Computed values

tetramanganese nitride [Pm-3m, #221], (110) biaxial strain, ε = -1.5% by PBEsol (remark: doubtful) → magnetic moment 0.3 μB per atom [experimental value: unstrained Mn4N (Pm-3m): saturation moment per atom 0.228 μB (powder, 77 K, Faraday balance)]
Sb3Se4 [R-3m], -1.2% uniaxial strain along [11-20] by HSE06+D3(BJ) → calculated bandgap energy 0.0 eV